DFT results

According to PBEsol+D3, rhombohedral NaAlSe2 in R-3m, No. 166 has an electron effective mass m* of 0.34 m_0.
According to r²SCAN, tetragonal rutile SnO2 has a volumetric mass density of 6.902 g cm⁻³, a mean nearest-neighbour (NN) spacing of 2.059 Å, a unit-cell parameter a of 4.760 Å, a unit-cell parameter c of 3.201 Å and an average Sn-site bond length (6 nearest neighbors) of 2.064 Å. In the lab, it shows a density of 6.9 g/cm³ (tetragonal) and a = 4.738, c = 3.188 Å (rutile, 299 K, X-ray diffraction).
At the r²SCAN level, trigonal Sc2GaAlN4 in P3m1, No. 156 shows a hole effective mass (harmonic mean over directions) of 3.549 m_0.
At the HSE level, tetragonal HfCo2Cu in P4/mmm, No. 123 (at the lattice parameters of HfRh2Cu) shows a calculated energy gap of 0.00 eV.
At the HISS level, orthorhombic AgAuCuSbTe4 in P222, No. 16 shows an atomic volume of 27.6 A^3/atom.
According to rMGGAC, BaYTe2F in P4/mmm has a hole effective mass (harmonic mean over directions) of 0.441 m_0.
At the GGA-PBEsol level, orthorhombic GeC in Ama2, No. 40 shows a heat of formation of 0.82 eV per atom.
At the PET-MAD-S 1.6 (machine-learned potential) level, trigonal BaMgCu2Al2 in P-3m1, No. 164 shows an atomic volume of 21.4 A^3/atom.
According to HSE, trigonal Pb4CdSnSe6 in P-3m1, No. 164 has an atomic volume of 27.9 A^3/atom.
According to HSE, orthorhombic YRh2B2C in Fmmm, No. 69 has a calculated energy gap of 0.00 eV.
According to r²SCAN, monoclinic LaYSc2Au4Ga4 in C2/m, No. 12 has a unit-cell parameter a of 16.17 Å, a unit-cell parameter b of 4.445 Å, a unit-cell parameter c of 7.723 Å, a volumetric mass density of 9.424 g cm⁻³, a mean nearest-neighbour (NN) spacing of 2.745 Å and a conventional unit-cell parameter β of 118.5 °.
According to r²SCAN, monoclinic La2CoRh2Ni in C2/m, No. 12 (remark: without LO-TO splitting) has an ω_max(Γ) of 233 cm^-1.
At the PBEsol+DMFT level, Cu3Au-type MnNi3 (+1% strain applied along the [001] axis) shows a largest long-lived d-shell local moment in the paramagnetic state of 3.445 μ_B and a largest instantaneous d-electron local moment of 3.624 μ_B.
At the HSE level, rhombohedral PbZnS2 in R-3m, No. 166 shows a heat of formation of -0.55 eV per atom.
According to GGA-PBEsol, tetragonal CoAg7 in I4/mmm, No. 139 (remark: not the ground state) has an atomic volume of 16.0 A^3/atom.
According to vdW-DF, CoNi3Mn2 in P2/m (remark: not the ground state) has a magnetization M of 1.32 μ_B/atom.
According to GGA-PBEsol, orthorhombic K4SiGeAs4 in I222, No. 23 has a hole effective mass (harmonic mean over directions) of 0.868 m_0, an arithmetic mean of the Voigt and Reuss shear moduli of 10.44 GPa, a Young's modulus (Voigt–Reuss–Hill average) of 27.11 GPa, a highest phonon frequency at q = 0 for the cell used in the calculation of 375.4 cm^-1, a ΔE_mix vs. Ibam K2SiAs2 and Ibam K2GeAs2 of 0.998 meV per atom and a Poisson's ratio (Hill) of 0.298.
At the GGA-PBEsol level, monoclinic Ca2Zn3Se3TeS in Cm, No. 8 shows a B0 of 44 GPa.
At the HSE level, trigonal Ba2TiMnSe6 in P-3m1, No. 164 (ε_biax = +0.75% in the (0001) plane) (remark: not the ground state) shows a D(E) averaged from about 0.2 eV below to about 0.2 eV above EF of 0.113 states/eV per atom, a spin polarisation of the electronic states near the Fermi level of 87.05 %, a largest local magnetic moment (spin contribution) of 3.700 μ_B, an elastic strain energy of 0.662 meV per atom and an average in-plane stress (σxx + σyy)/2 (tensile > 0) of 0.622 GPa.
At the r²SCAN level, B2 NiMn in Pm-3m (+4.5% uniaxial strain along [001]) shows an atomic volume of 12.4 A^3/atom. When unstrained NiMn (Pm-3m) is measured, the volume is 13.23 Å³/atom (diffraction).
According to r²SCAN+rVV10+SOC, tetragonal LaAg5F8 in I-4m2, No. 119 (remark: doubtful: it includes the strain energy of another functional's geometry) has a heat of formation of -2.07 eV per atom.
According to PET-OMat-S (machine-learned potential), rock salt BaTe in Fm-3m, No. 225 (ε_biax = +3% in the (110) plane) has an elastic strain energy of 12.25 meV per atom and an average in-plane stress (σxx + σyy)/2 (tensile > 0) of 1.419 GPa.
At the WC level, triclinic AgSnBr3 in P1, No. 1 (at the lattice parameters of AgSnCl3) (remark: doubtful) shows a calculated energy gap of 1.87 eV.
According to LDA, orthorhombic In5GaP4Sb2 in C222, No. 21 (+1% uniaxial deformation along [010], cell otherwise fixed) has an elastic strain energy of 0.672 meV per atom and a uniaxial stress σ (positive in tension) of 0.798 GPa.
At the WC level, orthorhombic Pd3PtS4 in Fmmm, No. 69 (remark: doubtful: it includes the strain energy of another functional's geometry) shows a ΔE_mix vs. P42/mmc PtS and P42/mmc PdS of -0.851 meV per atom.
According to GGA-PBEsol, monoclinic Mg3VO4 in P2/c, No. 13 (ε_biax = -2.4% in the (100) plane) (remark: without LO-TO splitting) has an ω_max(Γ) of 604 cm^-1.
At the HSEsol level, CsSnSb in P3m1 shows a calculated energy gap of 0.40 eV.
At the r²SCAN+D3(BJ) level, Ti2PtS4Se2 in C2/m shows a lowest zone-center optical phonon frequency (negative if imaginary) of -66.02 cm^-1.
At the SOGGA level, tetragonal ZrV in P4/nmm, No. 129 shows a D(E) averaged from about 0.2 eV below to about 0.2 eV above EF of 1.150 states/eV per atom and a mean carrier speed at the Fermi energy of 2.950 10⁵ m/s.
At the r²SCAN level, orthorhombic Ca2Co4B4ON in Cmmm, No. 65 (+2.4% uniaxial deformation along [100], cell otherwise fixed) (remark: without LO-TO splitting) shows an ω_max(Γ) of 1140 cm^-1.
At the r²SCAN level, CoWN2 in P63mc (remark: not the ground state) shows a lowest zone-center optical phonon frequency (negative if imaginary) of 35.09 cm^-1.
At the optB88-vdW level, orthorhombic LaSCl in Pnma, No. 62 shows an atomic volume of 24.0 A^3/atom. Experiment gives LaSCl (Pbcm) a volume of 28.01 Å³/atom (diffraction).